Q: What does LAK give for MnVCs₂F₆ (Fm-3m, no. 225)?
A: The highest spin moment of any atom is 4.615 μB.

Q: What does rVV10 give for cupric selenite (CuSeO₃) (P-1, no. 2) (in the AgSeO₃ lattice)?
A: The highest spin moment of any atom is 0.573 μB.
Measurements on CuSeO3 (P21/c) find an ordered moment of 0.73 μB (for Cu, the larger of two copper sites' moments, at 1.5 K, by neutron diffraction, on a powder and a single crystal).

Task: estimate the r2SCAN result for CrZnF₆ (R-3, no. 148) (uniaxially strained by +1.2% along [0001]).
Answer: highest spin moment of any atom 1.734 μB, strain energy per atom 0.384 meV/atom and uniaxial normal stress (compression negative) 0.867 GPa

Task: estimate the optPBE-vdW result for ordered CrAl₀.₅Ga₀.₅S₃ (Cm, no. 8).
Answer: highest spin moment of any atom 2.895 μB and E_mix (ref. CrAlS₃ and CrGaS₃, both Cmc21) 0.122 meV/atom